In3 Tm1 [#221]
functional: HSE06+D3
a: 4.495 Å
experimental value: a = 4.549 Å (diffraction)

Rb5Li6B11O22 [C2]
functional: vdW-DF2
calculated band gap: 4.01 eV

Ag2 Cr1 O4 [#62]
functional: HSE
mean atomic volume: 14.5 Å³ per atom
experimental value: volume 13.99 Å³/atom (diffraction)

Eu1 Se2 [#140]
functional: r2SCANh
calculated band gap: 0.81 eV